At the r2SCAN level, BaO₆SbSrV (space group F-43m) (remark: doubtful) shows a density of states within about 0.4 eV of the Fermi level of 0.339 states/eV per atom and a spin polarisation near the Fermi level of 99.99 %.

Measurements on Co (cubic close-packed (fcc), nanocrystalline, Fm-3m) find an ordered moment of 1.8 μB (film, 21.6 nm, for Co, 300 K, SQUID magnetometry). According to WC, beta-Co has a density of states within about 0.4 eV of the Fermi level of 1.078 states/eV per atom, a spin polarisation near the Fermi level of -68.58 % and a largest spin moment on one atom of 1.720 μB.

At the LDA level, HfSe₃TeZr (space group P3m1) shows a density of states within about 0.4 eV of the Fermi level of 0.200 states/eV per atom.

At the rVV10 level, Ta2Mo2SSe7 (space group P3m1) shows a density of states within about 0.4 eV of the Fermi level of 0.365 states/eV per atom.

According to SCAN, intermetallic RuRh₂Al₃ (space group P-3m1) has a density of states within about 0.4 eV of the Fermi level of 0.193 states/eV per atom.

At the PBEsol level, Zr8N5 (space group P-4m2) shows a density of states within about 0.4 eV of the Fermi level of 0.480 states/eV per atom.

At the LDA level, a neutral Zr-on-Ti antisite in zirconium titanium nitride (ZrTi₂N₃) (space group P-3m1) (simulation box of 24 atoms) shows a density of states within about 0.4 eV of the Fermi level of 0.376 states/eV per atom.

At the r2SCAN level, calcium copper phosphide (CaCuP) (space group P6₃/mmc) (remark: doubtful) shows a density of states within about 0.4 eV of the Fermi level of 0.082 states/eV per atom.

At the PBE+rVV10L level, Pt substituting for Os in Os (space group P63/mmc) (1 in 36) shows a density of states within about 0.4 eV of the Fermi level of 0.609 states/eV per atom.

According to LDA, N on the O site (site 2 of 4) in cadmium tin oxide (CdSn₅O₆) (space group Pmm2) (dopant: N, 8.33%) has a density of states within about 0.4 eV of the Fermi level of 0.108 states/eV per atom.

According to PBEsol, intermetallic Au₂Ag₇Sn₃ (space group Amm2) has a density of states within about 0.4 eV of the Fermi level of 0.285 states/eV per atom.

According to SCAN, O substituting for N in Ti2CN (space group Imm2) (25% O) has a density of states within about 0.4 eV of the Fermi level of 0.577 states/eV per atom.

At the rev-vdW-DF2 level, SnGe5Si2 (space group P3m1) shows a density of states within about 0.4 eV of the Fermi level of 0.113 states/eV per atom.

At the PBE level, S on the Se site in NaCl-type SeY (substituted fraction x = 1/16) shows a density of states within about 0.4 eV of the Fermi level of 0.516 states/eV per atom.

According to PBEsol, Sn substituting for Ga in Zr3Nb2Ga3 (space group P63/mcm) (1 in 12) has a density of states within about 0.4 eV of the Fermi level of 0.621 states/eV per atom.

At the PBE level, C₅Hf₄NZr₂ (space group C2) shows a density of states within about 0.4 eV of the Fermi level of 0.160 states/eV per atom and an energy of mixing from ZrHf2N3 and ZrHf2C3 in the Immm structure of -39.05 meV/atom.

At the optB88-vdW level, Ga on the Si site (next to 2 Ge, 3 Mo, 3 Si and 2 W) in Ge₂MoSi₄W₂ (space group Cm) (substituted fraction x = 1/12) shows a density of states within about 0.4 eV of the Fermi level of 0.200 states/eV per atom.

According to WC, Ga on the Ni site (6-fold site) in nickel sulfide (Ni₃S₄) (space group Fd-3m) (dopant: Ga, 16.7%) has a density of states within about 0.4 eV of the Fermi level of 0.618 states/eV per atom.

At the r2SCAN level, Y on the Sr site in strontium copper oxide (Sr₂CuO₃) (space group Immm) (dopant: Y, 25%) (remark: doubtful) shows a density of states within about 0.4 eV of the Fermi level of 0.237 states/eV per atom.

According to PBEsol, a neutral N vacancy defect (next to 6 Sc) in scandium titanium nitride (Sc₃TiN₄) (space group Pm-3m) (simulation box of 32 atoms) has a density of states within about 0.4 eV of the Fermi level of 0.216 states/eV per atom.

At the PBE level, orthorhombic Co₂P (remark: doubtful) shows a density of states within about 0.4 eV of the Fermi level of 0.922 states/eV per atom.

At the PBE+D4 level, a neutral Si vacancy defect (8-fold site) in barium magnesium silicide (BaMg₄Si₃) (space group P4/mmm) (simulation box of 32 atoms) shows a density of states within about 0.4 eV of the Fermi level of 0.254 states/eV per atom.

At the PBEsol level, a neutral N vacancy in TiN (space group I4/mmm) (under +0.75% of biaxial strain in the (001) plane, 54-atom cell) shows a density of states within about 0.4 eV of the Fermi level of 0.425 states/eV per atom.

According to PBEsol, N on the O site in zirconium oxide (Zr₃O) (space group P6₃22) (substituted fraction x = 1/6) has a density of states within about 0.4 eV of the Fermi level of 0.712 states/eV per atom.

According to r2SCAN, Ga substituting for Al (next to 4 Cu and 4 Ir) in IrCoCuAl3 (space group P4mm) (1 in 12) has a density of states within about 0.4 eV of the Fermi level of 0.226 states/eV per atom, a spin polarisation near the Fermi level of 3.82 %, a net spin moment of the cell of 2.14 μB and a largest spin moment on one atom of 0.754 μB.

According to PBE, C₂SiW (space group P3m1) has a density of states within about 0.4 eV of the Fermi level of 0.293 states/eV per atom.

According to PBEsol, NbWSe4 (space group P-6m2) has a density of states within about 0.4 eV of the Fermi level of 0.392 states/eV per atom.

According to TPSS, Nb substituting for Ti in ScTiH4 (space group R-3m) (1 in 4) has a density of states within about 0.4 eV of the Fermi level of 0.309 states/eV per atom.

According to PBE+rVV10L, Bi₂Ge₄Nb₃Sb₂Ta (space group I4mm) has a density of states within about 0.4 eV of the Fermi level of 0.302 states/eV per atom.

According to PBEsol, nickel aluminum silicide (Ni₆AlSi) (space group P4/mmm) (remark: doubtful) has a density of states within about 0.4 eV of the Fermi level of 0.704 states/eV per atom.

At the LDA level, La on the Ca site in calcium indium silicide (CaIn₂Si₂) (space group P4mm) (dopant: La, 25%) shows a density of states within about 0.4 eV of the Fermi level of 0.223 states/eV per atom.

At the PBEsol level, As₂GaIn₂Sb (space group P3m1) shows a density of states within about 0.4 eV of the Fermi level of 0.090 states/eV per atom.